DFT results

PBEsol gives AgFe2SbTe4 (space group I-42m) (remark: not the ground state) an elastic constant C13 of 35.21 GPa, an elastic constant C33 of 51.09 GPa, an elastic constant C44 of 8.92 GPa, a largest local magnetic moment (spin contribution) of 2.605 Bohr magnetons, a Poisson's ratio (Voigt–Reuss–Hill average) of 0.389 and an isotropic aggregate V_P of 2.961 km s⁻¹.
PBEsol gives Lu2Si2O7 (space group C2/m) (at 1.5 GPa) an average volume per atom of 12 Å³/atom. When Lu2Si2O7 (C2/m) at ambient pressure is measured, the volume is 12.51 Å³/atom (293 K, diffraction).
PET-OMat-S (machine-learned potential) gives Rh5TlAl4 (space group P4/mmm) a formation energy from the elements of -0.8 eV/atom.
PBEsol gives Ir12Co2Ni (space group I4/m) (+1.6% biaxial strain in the (001) plane) an out-of-plane strain normal to (001) of -1.494 %.
PBEsol predicts that Al4Se4TeS (space group Pmm2) (+3% biaxial strain in the (100) plane, other dimensions held) (remark: doubtful) has a directionally averaged hole effective mass (harmonic mean) of 1.554 m₀.
optB86b-vdW gives Sn2Te3 (space group R-3m) (remark: doubtful: it includes the strain energy of another functional's geometry) a formation energy from the elements of -0.2 eV/atom.
r2SCAN+D3(BJ) predicts that rhombohedral elemental bismuth (space group R-3m) (+2% biaxial strain in the (10-10) plane, other dimensions held) has a D(E) averaged from about 0.2 eV below to about 0.2 eV above E_F of 0.082 states/eV per atom.
LDA gives YVNi4 (space group F-43m) (remark: not the ground state) a D(E) averaged from about 0.2 eV below to about 0.2 eV above E_F of 1.599 states/eV per atom, a DOS spin polarization near E_F of 54.35 % and a largest local magnetic moment (spin contribution) of 1.826 Bohr magnetons.
PBEsol gives Ge9Sn (space group I-4) an average volume per atom of 24 Å³/atom.
RS-DDH+SOC gives BaSr2O3 (space group Immm) (Imm2 order) a calculated bandgap energy of 4.8 eV.
r²SCAN predicts that Fe2CrCSn (space group P4/mmm) (remark: doubtful) has a minimum optical phonon frequency ω_min at the Γ point (imaginary modes negative) of 152.1 cm-1.
HLE16 gives Sc2Ge2S7 (space group C2/m) a directionally averaged hole effective mass (harmonic mean) of 1.007 m₀.
HISS predicts that rhombohedral BiFeO3 (space group R3c) (+2% biaxial strain in the (11-20) plane) has a calculated E_g^dir of 4.377 eV and a largest local magnetic moment (spin contribution) of 4.144 Bohr magnetons. As measured, unstrained BiFeO3 (perovskite, R3c) has an ordered moment of 3.7 μB (for Fe, neutron diffraction).
MS-PBEl predicts that In3AsSb2 (space group P-3m1) (P3m1 order with 17% unlike pairs) (remark: doubtful: a label or description may not fit the structure that was computed) has a D(E) averaged from about 0.4 eV below to about 0.4 eV above E_F of 0.521 states/eV per atom.
r2SCAN+SOC gives CoPt3 (space group Pm-3m) (remark: doubtful: the run may have ended in a false, metastable or unconverged electronic or spin state) a magnetization M of 0.8 μ_B/atom. Measurements on it find a saturation moment per atom of 0.7 μB.
PET-OMat-S (machine-learned potential) gives Ta2Co2Ag (space group P4/mbm) a minimum optical phonon frequency ω_min at the Γ point (imaginary modes negative) of 77.00 cm-1.